At the r²SCAN+rVV10 level, Nb3TeCl7 (P3m1) shows a volume per atom of 24.8 A^3/atom. According to DFT (r2SCAN), Ag6As2Ba (P4/mmm, tetragonal) has a volume per atom of 21.0 A^3/atom. According to DFT (r2SCAN), Hf3O9Ra2Sr (P21/c, monoclinic) has a volume per atom of 14.6 A^3/atom. At the DFT (r2SCAN) level, CuNb4Si (P4/mcc, tetragonal) shows a volume per atom of 16.2 A^3/atom. At the DFT (r2SCAN) level, YCuSnS3 (Cmcm) shows a volume per atom of 21.2 A^3/atom. According to hybrid DFT (HSE06), lithium hydroxide (I41/acd, tetragonal) has a volume per atom of 7.7 A^3/atom. As measured, LiOH (P4/nmm) has a volume of 9.08 Å³/atom (diffraction). According to DFT (r2SCAN), Hf3AlN (Cmcm) has a volume per atom of 16.6 A^3/atom. According to r²SCAN+rVV10, AuCaSb (F-43m, cubic) has a volume per atom of 25.4 A^3/atom. When AuCaSb (P63/mmc) is measured, the volume is 23.85 Å³/atom (diffraction). At the DFT (r2SCAN) level, NiPa (Cmcm, orthorhombic) shows a volume per atom of 18.3 A^3/atom. At the r²SCAN+rVV10 level, CuHg4Se5 (I-4m2, tetragonal) shows a volume per atom of 26.9 A^3/atom. According to r²SCAN+rVV10, CeCl6Rb2 (Fm-3m, cubic) has a volume per atom of 30.2 A^3/atom. According to r²SCAN+rVV10, InMg2Pd (P4/mmm, tetragonal) has a volume per atom of 18.3 A^3/atom. According to r²SCAN+rVV10, LaBi3S6 (Pmn21) has a volume per atom of 25.0 A^3/atom. According to DFT (r2SCAN), Cu2I2NaSr2 (P-6m2, hexagonal) has a volume per atom of 30.6 A^3/atom. According to DFT (r2SCAN), RhSn2Sr (Cmcm, orthorhombic) has a volume per atom of 24.5 A^3/atom. According to HSE06+D3, H2NSSb (Immm, orthorhombic) has a volume per atom of 14.1 A^3/atom. According to DFT (r2SCAN), LiSiSnSr (Cmcm, orthorhombic) has a volume per atom of 23.7 A^3/atom. At the HSE06+D3 level, antimony telluroiodide (R3m, rhombohedral) shows a volume per atom of 33.9 A^3/atom. Experimentally, SbTeI (C2/m) has a volume of 34.63 Å³/atom (diffraction). According to r²SCAN+rVV10, YScTe2 (P-3m1) has a volume per atom of 27.3 A^3/atom. At the DFT (r2SCAN) level, Cu3Zr5Te12 (P2/m) shows a volume per atom of 30.0 A^3/atom. According to DFT (r2SCAN), SnSi2N4 (Fd-3m) has a volume per atom of 9.8 A^3/atom. According to r²SCAN+rVV10, PtRb2Zn (P-3m1, trigonal) has a volume per atom of 34.2 A^3/atom. According to DFT (r2SCAN), NiO6Sr2Zr (I4/m, tetragonal) has a volume per atom of 12.1 A^3/atom. According to r²SCAN+rVV10, AgAlI4 (Cmcm, orthorhombic) has a volume per atom of 36.2 A^3/atom. According to DFT (r2SCAN), Cr4AlGeC2 (P-6m2) has a volume per atom of 11.3 A^3/atom. At the r²SCAN+rVV10 level, C2F2Hf2Ti (R-3m, rhombohedral) shows a volume per atom of 12.1 A^3/atom. According to r²SCAN+D4, SiBr2 (Cmcm) has a volume per atom of 33.5 A^3/atom. Experiment gives SiBr2 (C2/c) a volume of 34.42 Å³/atom (250 K, diffraction). At the r²SCAN+rVV10 level, La2C2I (C2/m) shows a volume per atom of 23.9 A^3/atom. At the DFT (r2SCAN) level, Al6CuPd3 (P-3m1, trigonal) shows a volume per atom of 15.7 A^3/atom. At the r²SCAN+rVV10 level, AcNbO4 (I41/a) shows a volume per atom of 15.1 A^3/atom. According to r²SCAN+D4, F5Hg2OTa (P1, triclinic) has a volume per atom of 17.0 A^3/atom. At the r²SCAN+rVV10 level, As2HfRb2 (Ibam, orthorhombic) shows a volume per atom of 35.6 A^3/atom.